First-principles data

Q: What does r2SCAN give for orthorhombic Y$_2$ScInN$_4$ (space group Cmmm) (pressurized to 8 GPa)?
A: The lowest q = 0 optical phonon frequency ν$_{opt}$ (minus sign if imaginary) is 105.8 cm^-1.

Task: estimate the optPBE-vdW result for ε-W$_2$C.
Answer: theoretical band gap 0.00 eV
Measurements on W2C (orthorhombic, Pbcn) find a band gap of 0 eV (metallic, no gap).

Task: estimate the r2SCAN+SOC result for tetragonal La$_3$ZnIn$_2$ (space group P4/mmm) ((001) in-plane biaxial strain of +1.5%).
Answer: atomic volume 29.8 Å^3/atom

Q: What does GLLB-SC give for chalcopyrite ZnGeN$_2$ ((001) in-plane biaxial strain of +1%)?
A: The theoretical minimum direct band gap is 2.653 eV.
Measurements on unstrained ZnGeN2 (Pna21) find a band gap of 3.4 eV (photoluminescence).

Task: estimate the HSE06 result for monoclinic Pb$_7$Sn$_3$ (space group C2/m) ((001) in-plane biaxial strain of -2%).
Answer: theoretical band gap 0.00 eV

Q: What does HSE12 give for hexagonal Sc$_3$AlN (space group P6$_3$/mmc) (remark: without LO-TO splitting)?
A: The maximum zone-center phonon frequency (no LO-TO splitting) is 724 cm^-1.

Q: What does PET-OMat-S (machine-learned potential) give for rhombohedral PdPtNiSi$_3$ (space group R3m)?
A: The lowest q = 0 optical phonon frequency ν$_{opt}$ (minus sign if imaginary) is 77.69 cm^-1.

Q: What does HSE03+SOC give for orthorhombic HfGe$_2$ (space group Cmcm) (+2% [001] uniaxial strain)?
A: The theoretical band gap is 0.00 eV.
In experiments on unstrained HfGe2 (Cmcm), the band gap is 0 eV (a metal, no gap).

Task: estimate the r2SCAN result for rhombohedral Li$_2$TlSbBr$_6$ (space group R-3).
Answer: theoretical band gap 2.69 eV

Task: estimate the HSE06 result for orthorhombic Ag$_2$CuIn (space group Pmmm).
Answer: N(E) within ~0.2 eV of E$_F$ 0.229 states/eV per atom and average v$_F$ 13.88 10⁵ m/s

Q: What does PET-MAD-S 1.6 (machine-learned potential) give for cubic Cs$_2$HgSe (space group Fm-3m)?
A: The speed of sound (longitudinal, polycrystalline) is 2.030 km s⁻¹, the polycrystalline transverse sound velocity is 1.036 km s⁻¹ and the elastic Debye temperature θ$_D$ is 100.7 K.

Q: What does r2SCAN+rVV10 give for tetragonal AgCuGa$_4$ (space group P4/mmm)?
A: The atomic volume is 17.2 Å^3/atom.

Task: estimate the PBEsol result for MgAl$_2$O$_4$ spinel.
Answer: ε(0) 8.3
When MgAl2O4 (Fd-3m) is measured, the static permittivity is 8.25 (spinel, 0.03 K, coplanar waveguide resonator frequencies).

Task: estimate the HSE06 result for ZnCuAl (space group Ama2).
Answer: atomic volume 13.9 Å^3/atom

Task: estimate the PBEsol result for tetragonal BaCuIn$_5$ (space group P4/mmm).
Answer: formation energy from the elements -0.18 eV atom⁻¹

Q: What does r2SCAN give for monoclinic Ca$_3$Ga$_2$As$_4$ (space group C2/c) (remark: doubtful)?
A: The orientationally averaged electronic relative permittivity ε$_r$,∞ is 9.717 and the n$_{avg}$ (long-wavelength limit, mean over directions) is 3.117.

Task: estimate the HSE06 result for rhombohedral In$_2$Al$_5$As$_4$P$_3$ (space group R3m).
Answer: CBM effective mass 0.34 m₀

Task: estimate the rMGGAC result for hexagonal BaHSCl (space group P6$_3$mc).
Answer: theoretical minimum direct band gap 4.495 eV

Q: What does MACE-MPA-0 (machine-learned potential) give for stannite Cu2ZnGeSe4 (space group I-42m) (+2% biaxial strain in the (001) plane)?
A: The E$_{strained}$ − E$_{unstrained}$ is 3.556 meV per atom and the direction-averaged in-plane stress σ$_{ip}$ (positive for tension) is 1.241 GPa.

Task: estimate the r2SCAN result for trigonal NbTi$_2$SiC$_4$ (space group P3m1).
Answer: N(E) within ~0.2 eV of E$_F$ 0.302 states/eV per atom

Q: What does LDA give for BVO4 (space group I41/amd) (on the lattice of BTaO4)?
A: The theoretical minimum direct band gap is 0.877 eV.

Q: What does PET-OMat-S (machine-learned potential) give for monoclinic Li$_2$BaI$_4$ (space group C2/m)?
A: The bulk modulus B is 7 GPa.

Task: estimate the r2SCAN result for monoclinic SrAl$_4$O$_7$ (space group C2/c) (+2% [010] uniaxial strain) (remark: without LO-TO splitting).
Answer: maximum zone-center phonon frequency (no LO-TO splitting) 945 cm^-1

Q: What does MS2 give for hexagonal Li$_2$Ba$_2$SbAs (space group P-6m2)?
A: The theoretical minimum direct band gap is 1.032 eV.

Task: estimate the MACE-MPA-0 (machine-learned potential) result for chalcopyrite AgGaSe2 (space group I-42d) (at 6 GPa) (remark: without LO-TO splitting).
Answer: maximum zone-center phonon frequency (no LO-TO splitting) 263 cm^-1
Experiment gives AgGaSe2 (I-42d) at ambient pressure a highest zone-centre phonon of 252 cm⁻¹ (by infrared spectroscopy).

Task: estimate the PBEsol result for YAlO3 (space group Imma).
Answer: CBM effective mass 0.78 m₀

Q: What does HSE06 give for cubic Lu$_2$NiZn (space group Fm-3m)?
A: The N(E) within ~0.2 eV of E$_F$ is 0.429 states/eV per atom and the average v$_F$ is 6.594 10⁵ m/s.

Task: estimate the HSE06 result for monoclinic BeMg$_3$SeTe$_3$ (space group Cm).
Answer: theoretical minimum direct band gap 2.881 eV

Q: What does r2SCAN give for trigonal CsKPbF$_6$ (space group P3m1) ((0001) in-plane biaxial strain of -2%)?
A: The atomic volume is 17.9 Å^3/atom.

Task: estimate the EAM (force field) result for monoclinic TiTa$_4$Mo (space group C2/m) (-1.5% [100] uniaxial strain).
Answer: atomic volume 17.5 Å^3/atom

Q: What does HSE06 give for tetragonal ZnNbPt$_2$ (space group P4/mmm) (keeping the MgNbPt$_2$ lattice)?
A: The N(E) within ~0.2 eV of E$_F$ is 0.266 states/eV per atom.

Q: What does HISS+SOC give for Mo4S5Se3 (space group Cm)?
A: The theoretical band gap is 1.35 eV.